## Pt1 Ta1 (Pmma, no. 51)
HISS results
volume: 16.0 A^3/atom

## Ga2 Se2 Te1 (I4_1md, no. 109), +0.5% uniaxial strain along [001]
DFT (PBEsol) results
volume: 28.3 A^3/atom
experiment: unstrained Ga2 Se2 Te1 (I41md): volume 28.26 Å³/atom (diffraction)

## Hf1 Pt1 S6 Zr1 (P3m1, no. 156)
DFT-LDA results
volume: 19.8 A^3/atom

## Cd4 Mg1 Se5 Te1 Zn1 (Cm, no. 8)
HSE06 hybrid DFT results
volume: 28.6 A^3/atom

## BeHgZn2S4 (I-42m)
DFT (PBEsol) results
volume: 19.0 A^3/atom

## ScRh2Ni (P4/mmm)
BEEF-vdW results
volume: 14.6 A^3/atom

## Pt3 Si2 Sr1 (P6/mmm, no. 191)
optB88-vdW results
volume: 18.1 A^3/atom

## Au1 Li1 P2 (C2/m, no. 12)
SevenNet-0 (machine-learned potential) results
volume: 20.6 A^3/atom